WMo3O12 (Pm), -1.2% biaxial strain in the (001) plane; r²SCAN+rVV10; calculated minimum direct band gap 2.606 eV
Al2O3 (C2/c); PBE0@PBE; calculated minimum direct band gap 7.211 eV; vs expt.: Al2O3 (sapphire, R-3c): band gap 9.0 eV
rhombohedral Co3InS2Sn (R-3m); GW (G0W0@PBE); calculated minimum direct band gap 0.615 eV
trigonal ordered Ga0.5Al0.5N (P3m1), uniaxially strained by -2% along [1-100]; HSE06@PBE; calculated minimum direct band gap 3.826 eV
trigonal Ag2BaS2 (P-3m1), ε_biax = +1.5% in the (10-10) plane; DFT-PBEsol; calculated minimum direct band gap 0.721 eV
orthorhombic SiS2 (Ibam); optB88-vdW; calculated minimum direct band gap 2.900 eV
orthorhombic AlAs4GaIn2 (Pmm2), applied [100]–[001] shear of +3.6%; DFT-HSE06; calculated minimum direct band gap 0.769 eV
Hf3N2O3 (Cmc21); mBJ; calculated minimum direct band gap 4.614 eV
tetragonal ordered Ga0.6Al0.4N (I-4m2), uniaxially strained by +2% along [100]; HSE06+D3(BJ); calculated minimum direct band gap 3.477 eV; vs expt.: Ga0.6Al0.4N (alloy, wurtzite, P63mc): band gap 4.22 eV (film, 295 K, optical transmission)
orthorhombic HfO6Pb2Ti (Pmm2), uniaxially strained by +0.75% along [010]; r²SCANh; calculated minimum direct band gap 3.523 eV
Al2Se3 (R3); PBEsol+D3; calculated minimum direct band gap 1.048 eV; vs expt.: Al2Se3 (wurtzite, P63mc): band gap 3.1 eV (298 K)
BaCaTi2O6 (Fm-3m); DFT-PBEsol; calculated minimum direct band gap 1.820 eV
hexagonal Ca3SeTe2 (P-6m2); DFT-HSE06; calculated minimum direct band gap 3.424 eV
orthorhombic AlInN3Y (Imm2), at 4 GPa; DFT (LDA); calculated minimum direct band gap 1.437 eV
LuScTaNbO8 (P2); DFT-HSE06; calculated minimum direct band gap 5.313 eV
monoclinic O6SnSr2Zr (C2/m), ε_biax = +1.5% in the (001) plane; HSE06@PBE; calculated minimum direct band gap 5.378 eV
tetragonal Li2NbO6Ta (I4mm), (001)-plane biaxial strain: +1.5%, cell clamped out of plane; GW (G0W0@PBE); calculated minimum direct band gap 3.429 eV
GaSSeTl, nanosheet; MS2; calculated minimum direct band gap 1.465 eV
rhombohedral STeW (R3m); HSE06@PBE; calculated minimum direct band gap 2.071 eV
orthorhombic lead scandium tantalate (Pmm2); DFT-HSE06; calculated minimum direct band gap 3.822 eV
Lu3C2I (P-3m1); PW91; calculated minimum direct band gap 0.413 eV
4H-silicon carbide, (0001)-plane biaxial strain: +3%, cell clamped out of plane; HSE06@PBE; calculated minimum direct band gap 4.262 eV; vs expt.: unstrained SiC (cubic, F-43m): smallest direct gap 6.0 eV (300 K)
WMoS2Se2 (P-6m2), -3% biaxial strain in the (0001) plane; GFN1-xTB (tight binding); calculated minimum direct band gap 1.667 eV; vs expt.: WMoS2Se2 (alloy, P63/mmc): optical gap 1.74 eV (nanostructure, UV-Vis absorbance)
tetragonal K2NbO6Ta (P4/mmm); SCAN; calculated minimum direct band gap 2.338 eV
monoclinic Ge3S2Se2Sn (Pm), ε_biax = +1.5% in the (001) plane; rev-vdW-DF2; calculated minimum direct band gap 1.026 eV
orthorhombic GeO3Zr (Pnma); DFT-r2SCAN; calculated minimum direct band gap 2.540 eV
monoclinic ordered Ta1.5Nb0.5O5 (Cm), ε_biax = +0.75% in the (100) plane; DFT-PBEsol; calculated minimum direct band gap 1.898 eV
monoclinic LaNb2O8Y (C2), applied [001]–[010] shear of +1.12%; HSE06@PBE; calculated minimum direct band gap 5.765 eV
InScN2 (P3m1), at 6 GPa; GW (G0W0@LDA); calculated minimum direct band gap 2.385 eV
trigonal ordered ZnS0.75Se0.25 (P3m1); GW (G0W0@PBEsol); calculated minimum direct band gap 2.674 eV
BiInNb2S4Se4, nanosheet; PW91; calculated minimum direct band gap 0.386 eV
chalcopyrite CdSnP2 (I-42d); HSEsol; calculated minimum direct band gap 1.106 eV; vs expt.: band gap 1.17 eV (chalcopyrite)